Computed values

Na2Pb25Se27 (R3m), far pair by GFN1-xTB (tight binding) → interaction energy of the pair (negative for attraction) 1.047 eV
pentamolybdenum trisilicide (C2/c, no. 15), Cu_Si center (next to 8 Mo and 2 Si), 1/12 substitution by HSE06 hybrid DFT → substitution energy 1.33 eV
CaIn2Ga2 (I4/mmm, no. 139), neutral v_In center, supercell size: 25 atoms, reference: pure elements by PET-MAD-S 1.6 (machine-learned potential) → formation energy 0.40 eV
MgInAlTe4 (I-4), Ti substituting for In, 1 in 5 by DFT-LDA → net spin moment of the cell 1.003 μB, largest spin moment on one atom 0.848 μB
CaPdAgZn (R3m, no. 160), Pt_Pd center, 1/8 substitution by r2SCAN meta-GGA → density of states within about 0.4 eV of the Fermi level 0.373 states/eV per atom
TiTa4Mo5 (P4/mmm, no. 123) by optPBE-vdW → density of states within about 0.2 eV of the Fermi level 0.882 states/eV per atom
(100) Rb4IrO4 surface (I4/m, no. 87), 4.1 Å thick film by MACE-MPA-0 (machine-learned potential) (remark: not the ground state) → surface energy 0.33 J/m2
Pt2S3Se (P21/m, no. 11), two-dimensional structure, 2 monolayers by r²SCAN+D3(BJ) → ionization potential 5.69 eV
InGa3N3As (Cm, no. 8), P_N center (next to 3 Ga and 1 In), 1/12 substitution by rMS-RPBEl (remark: doubtful: it includes the strain energy of another functional's geometry) → substitution energy -0.60 eV
Hf6ZrTi2 (P6/mmm, no. 191) by HSE06 hybrid DFT → computed band gap 0.00 eV
Sc3CoAl3Sn2 (P-62m), (10-10) surface, 6.0 Å film by DFT-LDA → work function 4.18 eV
TaNiSi (F-43m) by r2SCAN meta-GGA → computed band gap 0.00 eV
Pd3Ni7 (C2/m), (110) surface, 10.4 Å film by r2SCAN meta-GGA → surface energy 2.19 J/m2
(010) Tl3ClBr2 surface (Immm, no. 71), 13.0 Å thick film by DFT (PBEsol) → electron affinity 2.80 eV
Fe8Ga (I4/mmm, no. 139) by DFT (PBEsol) → density of states within about 0.4 eV of the Fermi level 1.001 states/eV per atom, spin polarisation near the Fermi level 17.17 %, largest spin moment on one atom 2.172 μB
CsRbMg2Sb2 (P4mm, no. 99) by DD-RSH-CAM → computed widest gap near the Fermi level 1.748 eV, computed gap between filled and empty levels 1.748 eV
(0001) Fe4CoAl2 surface (R-3m, no. 166), 5.8 Å thick film by PBEsol+DMFT → largest lasting moment of a d shell in the paramagnet 2.461 μB, largest instantaneous moment of a d shell 2.701 μB
Ba2LiCuAs2 (Amm2) by sX-LDA → computed band gap 0.62 eV
barium carbonate (Ama2, no. 40), La_Ba center, 1/6 substitution by DFT (PBEsol) → lattice constant a 8.967 Å, lattice constant b 7.076 Å, lattice constant c 4.848 Å, mean distance from the doped site to its 6 nearest neighbours 2.464 Å, change in volume per atom -3.631 %
Fe5Al2Si (Fmmm), neutral Si-on-Fe antisite (14-fold site), 32-atom cell by DFT-LDA (remark: doubtful: the cell, or its vacuum, may be too small for this result) → net spin moment of the cell 0.082 μB
AgZn3InS5 (P1, no. 1), Cl_S center (site 5 of 10), 1/20 substitution by HSE12s → computed widest gap near the Fermi level 1.521 eV, computed gap between filled and empty levels 0.560 eV, net spin moment of the cell 1 μB, largest spin moment on one atom 0.251 μB
MgO2 (Pa-3) by DFT (PBEsol) → computed widest gap near the Fermi level 3.880 eV, computed gap between filled and empty levels 3.880 eV [experiment: MgO2 (Pa-3): optical gap 4.41 eV (nanostructure, UV-Vis absorption)]
La2Au3Al4Ge (P-4m2, no. 115), neutral Ge_i center, 30-atom host supercell by r2SCAN meta-GGA → largest shift of a host atom 2.381 Å
Hf2Zr2SSe7 (P3m1), neutral Hf interstitial, 48-atom cell, from the pure elements by r²SCAN+rVV10 → formation energy -0.81 eV